DFT-PBEsol predicts that O₄SiZr [Cmmm, no. 65] has a volume of 10.3 Å³ per atom. As measured, O4SiZr (I41/amd) has a volume of 10.93 Å³/atom (diffraction).